First-principles data

Formula & Symmetry & Case & Theory & Remark & Result & observed \\
\hline
Bi2O2Se (bismuth oxyselenide) & I4/mmm & (100)-oriented surface, 7.7 Å thick & PBE+D3(BJ) & - & theoretical lowest direct band-gap energy E_dir 1.601 eV & - \\
NaCl-type barium monosulfide & - & - & PBE & - & volume per atom 33.4 Å3/atom & volume = 32.58 Å³/atom (diffraction) \\
Sn2SSe & R-3m & (11-20) surface, 8.3 Å film & optB86b-vdW & doubtful: it includes the strain energy of another functional's geometry & γ_surf 0.36 J/m^2 & - \\
WRuO4 (tungsten ruthenium oxide) & Cmmm & (100)-oriented surface, 13.6 Å thick & PW91 & - & workfunction 5.73 eV & - \\
ZnInGaTe4 (zinc indium gallium telluride) & I-4 & - & PET-OMAD-S (machine-learned potential) & - & incompressibility 36 GPa & - \\
GaAl4P5 (gallium aluminum phosphide) & Imm2 & (100)-oriented surface, 7.8 Å thick & r2SCAN & - & valence band maximum below the vacuum level 5.95 eV & - \\
Zr3Al & Pm-3m & (111) surface, 10.0 Å film & EAM (force field) & - & γ_surf 1.19 J/m^2 & - \\
MnSe2 (manganese diselenide) & Pa-3 & - & r2SCAN & not the ground state & density of states within about 0.4 eV of the Fermi energy 0.529 states/eV per atom; spin polarisation of the electronic states near the Fermi level -8.33 %; largest atomic spin magnetic moment 3.148 Bohr magnetons & MnSe2 (cubic, Pa-3): ordered moment = 5 μB (for Mn, 4.2 K) \\
Ti-Al compound TiAl2 & - & (001) surface slab, thickness ≈ 12 Å & PBE & - & workfunction 4.36 eV & - \\
AuReO4 (gold rhenium oxide) & I41/a & - & PBEsol & - & volume per atom 13.6 Å3/atom & - \\
ZrSi2 (zirconium disilicide) & - & (001) surface slab, t ≈ 9 Å, outermost Zr atoms replaced with Ta & HSE06 & - & workfunction 4.68 eV & - \\
ε-iron monosilicide & - & - & r2SCAN & - & theoretical lowest direct band-gap energy E_dir 0.345 eV & smallest direct gap = 0.07 eV (cubic FeSi (B20), single crystal, 7 K, spectroscopic ellipsometry) \\